Q: What does DFT-r2SCAN give for Al₂BeSiO₆ in I4₁/amd (temperature: 300)?
A: The largest principal value of the r2SCAN BTE lattice thermal conductivity tensor at 300 K is 44.22 W/m·K, the average lattice thermal conductivity κ_L at 300 K without isotope scattering (Boltzmann transport equation, r2SCAN) is 38.10 W/m·K, the four-phonon contribution to the total scattering rate of heat-carrying phonons at 300 K (BTE, r2SCAN) is 1.7 %, the cutoff MFP giving half of the total lattice thermal conductivity at 300 K by the BTE with the r2SCAN meta-GGA is 90.0 nm, the BTE-calculated LTC along the a axis at 300 K using r2SCAN is 44.22 W/m·K and the κ_L along b at 300 K (r2SCAN, phonon BTE) is 44.22 W/m·K.

Task: estimate the r2SCAN+rVV10 result for BiY₂O₂ in Cmce.
Answer: heat of formation -2.99 eV/atom

Q: What does AMSET without the carriers' screening of phonons (r2SCAN's bands fitted to HSE06's, with spin-orbit coupling) give for Cu2ZnSiTeS3 in Cm?
A: The AMSET-predicted Seebeck coefficient α at 900 K for 10¹⁹ cm⁻³ electron doping is -322 μV/K and the electron POP scattering rate at 900 K (undoped crystal) is 98.7 per ps.

Task: estimate the DFT-r2SCAN result for the (0001) surface of Mn2Co4AlSn in R-3m.
Answer: specific surface energy 2.06 J m-2

Q: What does r2SCAN+rVV10 give for BiMg₂KSe in P2₁/c?
A: The cell volume per atom is 30.3 Å³/atom.

Q: What does DFT-r2SCAN give for Pt₃Rb₄S₅ in R3̄?
A: The modulus of elasticity in shear is 7 GPa and the elastic modulus is 20 GPa.

Task: estimate the DFT-r2SCAN result for Pb₃O₄ (lead(II,IV) oxide) in Pbam.
Answer: BTE-calculated LTC along the a axis at 300 K using r2SCAN 1.55 W/m·K, κ_L along b at 300 K (r2SCAN, phonon BTE) 1.19 W/m·K, r2SCAN BTE lattice thermal conductivity along c at 300 K 3.04 W/m·K, cutoff MFP giving half of the total lattice thermal conductivity at 300 K by the BTE with the r2SCAN meta-GGA 6.1 nm, average lattice thermal conductivity κ_L at 300 K without isotope scattering (Boltzmann transport equation, r2SCAN) 1.93 W/m·K and four-phonon contribution to the total scattering rate of heat-carrying phonons at 300 K (BTE, r2SCAN) 17.1 %

Task: estimate the DD-r2SCANH with spin-orbit coupling result for Al₂ZnSiN₄ in Pmc2₁.
Answer: lowest direct band-to-band transition energy minus band gap in DD-r2SCANH 0.20 eV

Task: estimate the DFT-r2SCAN result for Mo₂W₂TlK₂O₁₂ in P4̄m2.
Answer: net magnetic moment μ 0.00 μ_B/atom

Q: What does r2SCAN+rVV10 give for MoBSe₃ in P3̄m1?
A: The ρ is 6.06 g/cm³, the E_hull (compound itself excluded from the hull) is 6 meV per atom and the cohesive energy of the solid is 4.62 eV/atom.

Task: estimate the r2SCAN+rVV10 result for Er5Ga3 in P63/mcm (remark: 4f moments left out).
Answer: net magnetic moment μ 0.10 μ_B/atom

Task: estimate the DFT-r2SCAN result for K6Ta3Nb3O12(BO3)4 in Pmc21.
Answer: modulus of elasticity in shear 57 GPa and elastic modulus 150 GPa

Q: What does r2SCAN+rVV10 give for pyrite-type CdS₂ (temperature: 300)?
A: The r2SCAN BTE lattice thermal conductivity along c at 300 K is 3.07 W/m·K.

Task: estimate the r2SCAN+rVV10 result for Ta₉RhO₂₄ in P1.
Answer: net magnetic moment μ 0.00 μ_B/atom

Q: What does Meep, on r2SCAN with the gap of HSE06 give for ordered Sr₂AlTa₀.₅Nb₀.₅O₆ in P4/mmm?
A: The WGP extinction ratio at 193 nm is 38.1 dB and the WGP transmission T (λ = 193 nm) is 26 %.

Task: estimate the the bands' velocities (r2SCAN, with PBEsol's spin-orbit correction) result for La2AsTe in P4/mmm (spin-orbit: if heavy).
Answer: Drude plasma frequency calculated with r2SCAN 3.97 eV

Task: estimate the DFT-HSE06 result for Ga₂SrP₂ in P6₃/mmc.
Answer: calculated E_g 0.65 eV

Task: estimate the DFT-r2SCAN result for the (211) surface of PtO in P42/mmc.
Answer: specific surface energy 1.20 J m-2

Task: estimate the DD-RSH-CAM with spin-orbit coupling result for PbHfO₃ (lead hafnate) in R3c.
Answer: calculated E_g 4.32 eV
Experiment gives PbHfO3 (perovskite, Pbam) a band gap of 3.4 eV (optical measurement).

Task: estimate the r2SCAN+rVV10 result for KReO₄ (potassium perrhenate) in I4₁/a.
Answer: cell volume per atom 16.3 Å³/atom
As measured, KReO4 (I41/a) has a volume of 16.92 Å³/atom (diffraction).

Q: What does r2SCAN+rVV10 give for Sn₂TiCa₂O₈ in C2/m?
A: The cell volume per atom is 13.2 Å³/atom.

Q: What does DFT-r2SCAN give for beta-tellurium trioxide (temperature: 300, grain: 20)?
A: The largest principal value of the r2SCAN BTE lattice thermal conductivity tensor at 300 K is 78.72 W/m·K, the average lattice thermal conductivity κ_L at 300 K without isotope scattering (Boltzmann transport equation, r2SCAN) is 62.27 W/m·K, the four-phonon contribution to the total scattering rate of heat-carrying phonons at 300 K (BTE, r2SCAN) is 2.0 %, the cutoff MFP giving half of the total lattice thermal conductivity at 300 K by the BTE with the r2SCAN meta-GGA is 100.0 nm, the BTE-calculated LTC along the a axis at 300 K using r2SCAN is 50.52 W/m·K and the κ_L along b at 300 K (r2SCAN, phonon BTE) is 50.52 W/m·K.

Q: What does r2SCAN+rVV10 give for SnRb₄CsP₃ in C2/m?
A: The net magnetic moment μ is 0.00 μ_B/atom.

Task: estimate the DFT-r2SCAN result for Be₂Hf₂C₃ in R3̄m.
Answer: ρ 9.61 g/cm³, E_hull (compound itself excluded from the hull) 46 meV per atom, cohesive energy of the solid 6.86 eV/atom and DOS at E_F 0.08 per eV per atom